DFT results

| crystal | space group | system | theory | remark | bulk modulus B [GPa] | measured |
|---|---|---|---|---|---|---|
| Ga2AlNAs2 | P3m1 | - | DFT (PBEsol) | - | 89 | - |
| Ag3Bi2SbS6 | P-3m1 | - | SevenNet-l3i5 (machine-learned potential) | - | 61 | - |
| BaSnP2O8 | P-3m1 | - | DFT (PBEsol) | - | 76 | - |
| InGaAlAs3 | P3m1 | - | DFT (PBE) | - | 57 | - |
| zinc-blende CuCl | F-43m | started as zinc blende | DFT (PBEsol) | - | 63 | bulk modulus 39.3 GPa (sphalerite) |
| zinc monoxide | - | - | DFT (PBEsol) | - | 146 | bulk modulus 139 GPa (wurtzite) |
| AlMn | Pm-3m | - | SevenNet-l3i5 (machine-learned potential) | doubtful: the cell is unstable against strain in DFT | 112 | - |
| indium(II) telluride | P63/mmc | - | rev-vdW-DF2 | - | 21 | InTe (I4/mcm): bulk modulus 28.7 GPa (high-pressure diffraction) |
| NiCu7 | Cmmm | - | MACE-MPA-0 (machine-learned potential) | - | 136 | - |
| InGa4AlSb6 | P3m1 | - | PET-MAD-S 1.6 (machine-learned potential) | - | 48 | - |
| MgHg4Se5 | I-4m2 | - | DFT (PBEsol) | - | 50 | - |
| PbSi5N8 | Pm | - | PET-OMAD-S (machine-learned potential) | - | 165 | - |
| GaScSi2O7 | C2 | - | SevenNet-l3i5 (machine-learned potential) | - | 157 | - |
| Mg5SSe2Te2 | Imm2 | - | PET-OMAD-S+D3(BJ) (machine-learned potential) | - | 46 | - |
| hexagonal diamond elemental silicon | - | - | DFT (r2SCAN) | - | 97 | Si (diamond, Fd-3m): bulk modulus 99 GPa |
| trigonal trimagnesium diantimonide | - | on the lattice of Mg3Bi2 | DFT (r2SCAN) | - | 35 | unstrained Mg3Sb2 (P-3m1): bulk modulus 36.4 GPa (resonant ultrasound spectroscopy) |
| ordered InSb0.5P0.5 | P-4m2 | - | SevenNet-l3i5 (machine-learned potential) | - | 44 | - |
| Ba2CdHgSe4 | Pmn21 | - | MACE-MPA-0 (machine-learned potential) | - | 32 | - |
| Ba2PbTiO6 | Fm-3m | - | DFT (PBEsol) | - | 147 | - |
| CsCl-type ruthenium monosilicide | Pm-3m | - | DFT (PBEsol) | - | 279 | - |
| Mo3Co | P4/mmm | - | EAM (force field) | - | 200 | - |
| ZnNiCo4S8 | F-43m | - | PET-OMat-S (machine-learned potential) | - | 108 | - |
| TiGeSi4N8 | F-43m | - | GFN1-xTB (tight binding) | - | 198 | - |
| ordered GeS0.125Te0.875 | Pmmm | - | PET-OMAD-S (machine-learned potential) | - | 59 | - |
| Li3Mg3Ag2 | Amm2 | - | PET-OMat-S (machine-learned potential) | - | 34 | - |
| PtNi2PdGe2Si2 | Pm | - | PET-OMat-S (machine-learned potential) | - | 143 | - |
| Ti3VO8 | Cm | - | PET-OMat-S (machine-learned potential) | - | 165 | - |
| Ga2AlP2As | P3m1 | - | DFT (PBE) | - | 73 | - |
| BaCa2PbSe | P4/mmm | - | WC | - | 33 | - |
| bismuth antimonide | R3m | - | DFT (LDA) | - | 42 | - |
| MoRh3 | Pm-3m | on the lattice of NbRh3 | DFT (PBEsol) | - | 265 | - |
| In2Ga2AlAs5 | C2 | - | MACE-MPA-0 (machine-learned potential) | - | 59 | - |